First-principles data

In experiments on Ba2Cu2CoO2S2 (I4/mmm) at ambient pressure, a = 4.064, c = 18.887 Å (298 K, time-of-flight neutron powder diffraction). GGA-PBEsol predicts that Ba2Cu2CoO2S2 (I4/mmm) (at 9 GPa) has a cell length a of 3.768 Å, a lattice constant c of 19.02 Å, a density ρ of 6.847 g/cc, a mean nearest-neighbor separation of 2.248 Å, a minimum first-shell distance around O of 1.884 Å and a distance from O to its farthest first-shell neighbor of 1.884 Å.